Task: estimate the DFT-PBEsol result for CoTi2Te4 [C2/m].
Answer: lowest zone-centre optic mode frequency (negative when imaginary) 81.61 cm-1

Task: estimate the DFT-r2SCAN result for MgIr$_{2}$Pb$_{2}$ [Pmmn].
Answer: mean atomic volume 20.4 Å^3/atom

Task: estimate the DFT-HSE06 result for Al$_{3}$N$_{2}$As [Cmc2$_{1}$] (+2.25% biaxial strain in the (001) plane).
Answer: computed E$_{g}$^dir 2.836 eV, hole conductivity effective mass (directional harmonic mean) 0.933 m₀, elastic strain energy 13.24 meV atom⁻¹ and average in-plane stress (σ$_{xx}$ + σ$_{yy}$)/2 (tensile > 0) 6.799 GPa

Q: What does DFT-HSE06 give for Ca$_{2}$ZrSnPN$_{3}$ [Pm] (remark: doubtful)?
A: The computed E$_{g}$^dir is 0.272 eV.

Q: What does HSE06+D3 give for Ga5Al3Se7S [P3m1] (at 1 GPa)?
A: The ΔV/V is -3.946 %.

Task: estimate the ωB97X result for C$_{4}$H$_{7}$BrINO$_{2}$ [Cc].
Answer: computed E$_{g}$^dir 8.709 eV

Task: estimate the HSE06+D3 result for C$_{3}$H$_{9}$ClSi [P2$_{1}$/m] (+1% biaxial strain in the (100) plane).
Answer: lattice parameter along the a axis 6.241 angstrom, unit cell dimension b 7.697 angstrom, unit cell dimension c 6.626 angstrom, D$_{calc}$ 1.134 g/cm^3, average nearest-neighbour interatomic distance 1.218 angstrom and smallest first-neighbour distance of chlorine 2.100 angstrom
Experimentally, C3H9ClSi (P21/m) has a = 6.292, b = 7.735, c = 6.745 Å (single crystal, 157 K, single-crystal X-ray diffraction, on the paper's own axes).

Q: What does LAK give for BaCa$_{2}$Zn$_{2}$CdSn [R3m]?
A: The density of electronic states g(E) within roughly 0.2 eV on either side of the Fermi level is 0.626 states/eV per atom.

Task: estimate the AM05 result for cubic CaSiO$_{3}$ perovskite (-2.25% biaxial strain in the (001) plane).
Answer: elastic strain energy 12.53 meV atom⁻¹ and average in-plane stress (σ$_{xx}$ + σ$_{yy}$)/2 (tensile > 0) -10.04 GPa

Task: estimate the DFT-r2SCAN result for the manganese cobalt niobium silicide MnCoNbSi2 [I-4m2] (remark: not the ground state; doubtful).
Answer: B$_{0}$ 173 GPa

Task: estimate the SCAN result for BiSbO$_{4}$ [Cmmm].
Answer: computed E$_{g}$^dir 2.336 eV

Q: What does HSE03 give for Sc$_{2}$W [I4/mmm] (on the lattice of U2W)?
A: The density of electronic states g(E) within roughly 0.2 eV on either side of the Fermi level is 1.064 states/eV per atom and the average v$_{F}$ is 2.965 10⁵ m/s.